Measurements on Ni3Se4 (C2/m) find a = 12.15 Å (powder, diffraction, on the paper's own axes). Measurements on unstrained Ni3Se4 (wilkmanite, C2/m) find a density of 6.96 g/cm³ (X-ray density). We ran DFT-PBE on monoclinic Ni3Se4 (+3% biaxial strain parallel to (010)) and found that its lattice parameter a is 12.34 Å, its b-axis lattice constant is 3.583 Å, its unit cell dimension c is 6.396 Å, its ρ is 6.698 g/cm³, its ⟨d_NN⟩ is 2.445 Å and its shortest Ni–X distance (X in the first shell) is 2.398 Å.
When ScBN2 (Cm) (+2% biaxial strain parallel to (001)) is calculated with DFT-PBE, the lattice parameter a is 15.20 Å, the b-axis lattice constant is 2.935 Å, the unit cell dimension c is 5.737 Å, the ρ is 3.475 g/cm³, the ⟨d_NN⟩ is 1.713 Å and the shortest B–X distance (X in the first shell) is 1.420 Å.
When BaSrFeBiO6 (F-43m) (pressure: 6 GPa) is calculated with DFT-PBEsol (remark: not the ground state), the lattice parameter a is 8.067 Å, the ρ is 7.410 g/cm³, the ⟨d_NN⟩ is 2.084 Å, the shortest Sr–X distance (X in the first shell) is 2.857 Å, the longest Sr bond length in the first coordination shell is 2.857 Å and the relative volume variation is -4.042 %.
When PtNiCu2Al4 (Pmmm) (-1% biaxial strain parallel to (001)) is calculated with DFT-PBEsol, the lattice parameter a is 2.983 Å, the b-axis lattice constant is 5.782 Å, the unit cell dimension c is 5.996 Å, the ρ is 7.850 g/cm³, the ⟨d_NN⟩ is 2.540 Å and the shortest Al–X distance (X in the first shell) is 2.517 Å.
When Si3C2Sn (P3m1) is calculated with rev-vdW-DF2, the lattice parameter a is 3.082 Å, the unit cell dimension c is 10.93 Å, the ρ is 4.195 g/cm³, the ⟨d_NN⟩ is 2.035 Å, the shortest C–X distance (X in the first shell) is 1.871 Å and the longest C bond length in the first coordination shell is 1.921 Å.
When CdHgTe2 (P3m1) is calculated with DFT-PBE, the lattice parameter a is 4.691 Å, the unit cell dimension c is 30.75 Å, the ρ is 6.438 g/cm³, the ⟨d_NN⟩ is 2.874 Å, the shortest Hg–X distance (X in the first shell) is 2.877 Å and the longest Hg bond length in the first coordination shell is 2.888 Å.
We ran DFT-PBE on RhCo (P3m1) (remark: not the ground state) and found that its lattice parameter a is 2.640 Å, its unit cell dimension c is 8.408 Å, its ρ is 10.59 g/cm³ and its ⟨d_NN⟩ is 2.525 Å.
We ran PBE+D3(BJ) on Sn4S4Se3Te (P3m1) and found that its lattice parameter a is 3.772 Å, its unit cell dimension c is 23.96 Å, its ρ is 5.442 g/cm³, its ⟨d_NN⟩ is 2.673 Å, its shortest Se–X distance (X in the first shell) is 2.706 Å and its longest Se bond length in the first coordination shell is 2.721 Å.
We ran DFT-PBEsol on MnNiF4 (Cmmm) (-1% biaxial strain in the (001) plane) and found that its lattice parameter a is 6.606 Å, its b-axis lattice constant is 6.655 Å, its unit cell dimension c is 3.178 Å, its ρ is 4.508 g/cm³, its ⟨d_NN⟩ is 2.007 Å and its shortest Ni–X distance (X in the first shell) is 1.982 Å.
When NbWO4 (Cmmm) (+3.6% biaxial strain in the (001) plane) is calculated with DFT-PBEsol, the lattice parameter a is 7.240 Å, the b-axis lattice constant is 7.293 Å, the unit cell dimension c is 2.704 Å, the ρ is 7.925 g/cm³, the ⟨d_NN⟩ is 2.039 Å and the shortest W–X distance (X in the first shell) is 2.011 Å.
Experimentally, unstrained LaAlO3 (R-3c) has a = 5.365, c = 13.111 Å (neutron powder diffraction). Experimentally, unstrained LaAlO3 (rhombohedral perovskite, R-3c) has a density of 6.51 g/cm³. When rhombohedral LaAlO3 (R-3c) (+3% biaxial strain parallel to (11-20)) is calculated with DFT (LDA), the lattice parameter a is 5.406 Å, the unit cell dimension c is 13.34 Å, the ρ is 6.473 g/cm³, the ⟨d_NN⟩ is 2.024 Å, the shortest Al–X distance (X in the first shell) is 1.891 Å and the longest Al bond length in the first coordination shell is 1.931 Å.
When CaFeGa (P-3m1) is calculated with DFT-PBE, the lattice parameter a is 4.571 Å and the unit cell dimension c is 13.81 Å.
We ran DFT-r2SCAN on AlInGa6Sb8 (F-43m) and found that its lattice parameter a is 12.39 Å, its ρ is 5.358 g/cm³, its ⟨d_NN⟩ is 2.671 Å, its shortest In–X distance (X in the first shell) is 2.772 Å and its longest In bond length in the first coordination shell is 2.772 Å.
When Ru2AsS (Pmm2) is calculated with DFT (LDA), the lattice parameter a is 2.853 Å, the b-axis lattice constant is 3.514 Å, the unit cell dimension c is 5.831 Å, the ρ is 8.778 g/cm³, the ⟨d_NN⟩ is 2.374 Å and the shortest Ru–X distance (X in the first shell) is 2.296 Å.
When Ta3Re7 (P3m1) is calculated with DFT-PBEsol, the lattice parameter a is 2.774 Å, the unit cell dimension c is 23.34 Å, the ρ is 19.71 g/cm³, the ⟨d_NN⟩ is 2.711 Å, the shortest Re–X distance (X in the first shell) is 2.662 Å and the longest Re bond length in the first coordination shell is 2.932 Å.
When Sr2TiCoO6 (P4/mmm) (uniaxial strain ∥ [001]: +3%) is calculated with DFT-PBEsol, the lattice parameter a is 5.333 Å, the unit cell dimension c is 3.973 Å, the ρ is 5.554 g/cm³, the ⟨d_NN⟩ is 2.047 Å, the shortest Sr–X distance (X in the first shell) is 2.667 Å and the longest Sr bond length in the first coordination shell is 2.739 Å.